Computed values

We ran PBE on CeBaNCl₃ (Ima2) (under biaxial strain of +2.4% in the (001) plane) and found that its a-axis lattice constant is 6.372 Å, its length of lattice vector b is 7.001 Å, its unit cell dimension c is 14.93 Å, its density ρ is 3.966 g/cm3, its average nearest-neighbour interatomic distance is 2.691 Å and its shortest N–neighbor distance in the first coordination shell is 2.100 Å.
We ran PBE on Al₂CaSrO₆ (P4/mmm) (+0.75% axial strain in the [001] direction) and found that its a-axis lattice constant is 5.360 Å, its unit cell dimension c is 3.818 Å, its density ρ is 4.204 g/cm3, its average nearest-neighbour interatomic distance is 2.054 Å, its shortest O–neighbor distance in the first coordination shell is 1.895 Å and its distance from oxygen to the furthest atom in its first coordination sphere is 1.909 Å.
We ran PBE on NbRuSr₂O₆ (P4/mmm) (under biaxial strain of -1.6% in the (110) plane) and found that its a-axis lattice constant is 4.027 Å, its unit cell dimension c is 7.846 Å, its density ρ is 6.073 g/cm3, its average nearest-neighbour interatomic distance is 2.123 Å, its shortest Nb–neighbor distance in the first coordination shell is 1.930 Å and its distance from niobium to the furthest atom in its first coordination sphere is 2.014 Å.
In experiments on SrSnO3 (orthorhombic, Pnma), the density is 6.56 g/cm³ (powder, X-ray density). We ran PBE on tetragonal perovskite strontium stannate and found that its a-axis lattice constant is 5.742 Å, its unit cell dimension c is 8.348 Å, its density ρ is 6.136 g/cm3 and its average nearest-neighbour interatomic distance is 2.189 Å.
In the lab, SiO2 (P3221) shows a = 4.917, c = 5.407 Å (diffraction) and a density of 2651 kg/m³ (quartz, single crystal, trigonal 32). We ran PBEsol on alpha-quartz silica and found that its a-axis lattice constant is 4.951 Å, its unit cell dimension c is 5.452 Å, its density ρ is 2.586 g/cm3 and its average nearest-neighbour interatomic distance is 1.630 Å.
Experiment gives KMnF3 (perovskite, Pm-3m) a = 4.19 Å (298 K, cubic or pseudocubic cell) and a density of 3.42 g/cm³. When cubic perovskite KMnF3 (Pm-3m) (spins alternating (001) planes) is calculated with PBEsol, the a-axis lattice constant is 4.170 Å, the density ρ is 3.459 g/cm3 and the average nearest-neighbour interatomic distance is 2.256 Å.
When gold dioxide (Fmmm) is calculated with r2SCAN+rVV10, the a-axis lattice constant is 3.030 Å, the density ρ is 8.110 g/cm3 and the average nearest-neighbour interatomic distance is 1.958 Å.
We ran PBEsol on Cu3Ag3Sn2 (Pmm2) (+1% biaxial strain in the (001) plane) and found that its a-axis lattice constant is 4.519 Å, its length of lattice vector b is 5.867 Å, its unit cell dimension c is 4.903 Å, its density ρ is 9.601 g/cm3, its average nearest-neighbour interatomic distance is 2.754 Å and its shortest Ag–neighbor distance in the first coordination shell is 2.764 Å.
In experiments on Na3Sb (hexagonal, P63/mmc) at ambient pressure, the density is 2.67 g/cm³ (calculated density). We ran r2SCAN on Na3Sb (Pmm2) (at 4 GPa) and found that its a-axis lattice constant is 3.278 Å, its length of lattice vector b is 5.196 Å, its unit cell dimension c is 5.711 Å, its density ρ is 3.256 g/cm3, its average nearest-neighbour interatomic distance is 3.132 Å and its shortest Sb–neighbor distance in the first coordination shell is 3.104 Å.
Measurements on CuGdSrSe3 (Pnma) find a = 10.681, b = 4.108, c = 13.492 Å (on the paper's own axes). When CuGdSrSe₃ (Pnma) is calculated with PBE+U, the a-axis lattice constant is 10.83 Å, the length of lattice vector b is 4.128 Å and the unit cell dimension c is 13.64 Å.
Experimentally, unstrained NiF2 (P42/mnm) has a density of 4.814 g/cm³ (298 K, X-ray lattice constants). Experimentally, unstrained NiF2 (rutile, P42/mnm) has a = 4.65, c = 3.08 Å. We ran PBEsol on rutile nickel fluoride (under biaxial strain of +3% in the (001) plane) (remark: doubtful) and found that its a-axis lattice constant is 4.703 Å, its unit cell dimension c is 2.965 Å, its density ρ is 4.897 g/cm3, its average nearest-neighbour interatomic distance is 1.983 Å, its shortest Ni–neighbor distance in the first coordination shell is 1.983 Å and its distance from nickel to the furthest atom in its first coordination sphere is 2.009 Å.
When ordered Ge₀.₁₂₅Si₀.₈₇₅ (Amm2) (under biaxial strain of +0.5% in the (100) plane) is calculated with PBEsol, the a-axis lattice constant is 3.861 Å, the length of lattice vector b is 7.775 Å, the unit cell dimension c is 10.98 Å, the density ρ is 2.713 g/cm3, the average nearest-neighbour interatomic distance is 2.366 Å and the shortest Si–neighbor distance in the first coordination shell is 2.358 Å.
We ran PBE on Ga₂InAlSb₄ (Pm) and found that its a-axis lattice constant is 6.314 Å, its length of lattice vector b is 4.469 Å and its interaxial angle β in the conventional cell is 90.03 °.
Experiment gives HgK2O2 (I4/mmm) a = 3.928, c = 13.88 Å (diffraction). We ran PBEsol on HgK₂O₂ (I4/mmm) and found that its a-axis lattice constant is 3.892 Å, its unit cell dimension c is 13.95 Å, its density ρ is 4.886 g/cm3, its average nearest-neighbour interatomic distance is 2.239 Å, its shortest O–neighbor distance in the first coordination shell is 1.980 Å and its distance from oxygen to the furthest atom in its first coordination sphere is 1.980 Å.
We ran PBEsol on Ga₂AlIn₃N₆ (P31m) and found that its a-axis lattice constant is 5.781 Å, its unit cell dimension c is 5.481 Å, its density ρ is 6.227 g/cm3 and its average nearest-neighbour interatomic distance is 1.969 Å.
When NbWS2Se2 (P-6m2) (at 2 GPa) is calculated with PBE+D3(BJ), the a-axis lattice constant is 3.251 Å, the unit cell dimension c is 12.13 Å, the density ρ is 7.459 g/cm3, the average nearest-neighbour interatomic distance is 2.491 Å, the shortest S–neighbor distance in the first coordination shell is 2.426 Å and the distance from sulfur to the furthest atom in its first coordination sphere is 2.426 Å.
We ran PBE on Cu₅Mn (P2/m) and found that its a-axis lattice constant is 4.481 Å, its length of lattice vector b is 2.604 Å, its unit cell dimension c is 6.347 Å, its density ρ is 8.356 g/cm3, its average nearest-neighbour interatomic distance is 2.574 Å and its interaxial angle β in the conventional cell is 90.36 °.
We ran PBEsol on ordered Ga₀.₁₂₅Al₀.₈₇₅N (Cm) (at p = 5 GPa) and found that its a-axis lattice constant is 11.29 Å, its length of lattice vector b is 3.099 Å, its unit cell dimension c is 10.73 Å, its density ρ is 3.725 g/cm3, its average nearest-neighbour interatomic distance is 1.879 Å and its shortest Al–neighbor distance in the first coordination shell is 1.869 Å.
We ran PBE on NbRuN₂ (P4/mmm) (at p = 12 GPa) and found that its a-axis lattice constant is 3.067 Å, its unit cell dimension c is 4.270 Å, its density ρ is 9.175 g/cm3, its average nearest-neighbour interatomic distance is 2.135 Å, its shortest Ru–neighbor distance in the first coordination shell is 2.135 Å and its distance from ruthenium to the furthest atom in its first coordination sphere is 2.169 Å.
We ran PBE on ordered Ge₀.₅Si₂.₅N₄ (Pm) (under biaxial strain of +0.75% in the (001) plane) and found that its a-axis lattice constant is 7.781 Å, its length of lattice vector b is 2.979 Å, its unit cell dimension c is 7.729 Å, its density ρ is 3.483 g/cm3, its average nearest-neighbour interatomic distance is 1.754 Å and its shortest N–neighbor distance in the first coordination shell is 1.726 Å.
When TaNbC (P3m1) is calculated with PBE, the a-axis lattice constant is 3.129 Å, the unit cell dimension c is 24.89 Å, the density ρ is 11.25 g/cm3 and the average nearest-neighbour interatomic distance is 2.196 Å.
Experiment gives unstrained Mo6BaS8 (rhombohedral, R-3) a = 9.31, c = 11.7 Å (hexagonal axes). We ran PBEsol on Mo₆BaS₈ Chevrel phase (under biaxial strain of -0.8% in the (0001) plane) and found that its a-axis lattice constant is 9.083 Å, its unit cell dimension c is 11.77 Å, its density ρ is 5.746 g/cm3, its average nearest-neighbour interatomic distance is 2.431 Å, its shortest S–neighbor distance in the first coordination shell is 2.366 Å and its distance from sulfur to the furthest atom in its first coordination sphere is 2.546 Å.
In the lab, unstrained GaInZn2O5 (P63/mmc) shows a = 3.291, c = 22.485 Å (single crystal, single-crystal XRD). We ran PBE on GaInZn₂O₅ (P6₃/mmc) (under biaxial strain of +3% in the (0001) plane) and found that its a-axis lattice constant is 3.451 Å, its unit cell dimension c is 22.10 Å, its density ρ is 5.759 g/cm3, its average nearest-neighbour interatomic distance is 2.006 Å, its shortest Zn–neighbor distance in the first coordination shell is 1.984 Å and its distance from zinc to the furthest atom in its first coordination sphere is 2.064 Å.
When InPd₂Sb (Pmma) (under biaxial strain of -1% in the (010) plane) is calculated with PBE, the a-axis lattice constant is 5.570 Å, the length of lattice vector b is 4.220 Å, the unit cell dimension c is 7.037 Å, the density ρ is 9.024 g/cm3, the average nearest-neighbour interatomic distance is 2.751 Å and the shortest Sb–neighbor distance in the first coordination shell is 2.734 Å.
When NbWMo2Se8 (P3m1) (at 2 GPa) is calculated with PBE+D3(BJ), the a-axis lattice constant is 3.288 Å, the unit cell dimension c is 24.80 Å, the density ρ is 7.872 g/cm3, the average nearest-neighbour interatomic distance is 2.535 Å, the shortest Se–neighbor distance in the first coordination shell is 2.523 Å and the distance from selenium to the furthest atom in its first coordination sphere is 2.563 Å.
When Al₂InN₃ (Cc) (under biaxial strain of +1.5% in the (010) plane) is calculated with PBEsol, the a-axis lattice constant is 9.884 Å, the length of lattice vector b is 5.581 Å, the unit cell dimension c is 6.199 Å, the density ρ is 4.801 g/cm3, the average nearest-neighbour interatomic distance is 1.937 Å and the shortest N–neighbor distance in the first coordination shell is 1.876 Å.
Experiment gives NiScSb (F-43m) a = 6.07 Å (X-ray diffraction). We ran PBEsol on half-Heusler NiScSb and found that its a-axis lattice constant is 6.034 Å, its density ρ is 6.815 g/cm3 and its average nearest-neighbour interatomic distance is 2.613 Å.
When Al₂CuIr (P6₃mc) (+1.2% axial strain in the [11̄00] direction) is calculated with PBEsol, the a-axis lattice constant is 4.185 Å, the unit cell dimension c is 7.714 Å, the density ρ is 8.860 g/cm3, the average nearest-neighbour interatomic distance is 2.494 Å, the shortest Cu–neighbor distance in the first coordination shell is 2.551 Å and the distance from copper to the furthest atom in its first coordination sphere is 2.756 Å.
When La2AuAgAl6 (P4mm) (-1% uniaxial strain along [010]) is calculated with PBEsol, the a-axis lattice constant is 4.319 Å, the unit cell dimension c is 10.99 Å, the density ρ is 6.032 g/cm3, the average nearest-neighbour interatomic distance is 2.666 Å, the shortest Al–neighbor distance in the first coordination shell is 2.493 Å and the distance from aluminum to the furthest atom in its first coordination sphere is 2.698 Å.
When GeSiO4 (P21) (-1.6% biaxial strain in the (001) plane) is calculated with PBEsol, the a-axis lattice constant is 4.920 Å, the length of lattice vector b is 4.957 Å, the unit cell dimension c is 7.047 Å, the density ρ is 3.183 g/cm3, the average nearest-neighbour interatomic distance is 1.666 Å and the shortest Ge–neighbor distance in the first coordination shell is 1.743 Å.
When VTiSi₄ (P2/c) (-2% axial strain in the [100] direction) is calculated with r2SCAN, the a-axis lattice constant is 5.726 Å, the length of lattice vector b is 4.673 Å, the unit cell dimension c is 5.873 Å, the density ρ is 4.466 g/cm3, the average nearest-neighbour interatomic distance is 2.467 Å and the shortest Ti–neighbor distance in the first coordination shell is 2.515 Å.
When NbTaLiNaO₆ (R3) is calculated with PBE, the a-axis lattice constant is 5.382 Å, the unit cell dimension c is 13.92 Å, the density ρ is 5.704 g/cm3 and the average nearest-neighbour interatomic distance is 1.978 Å.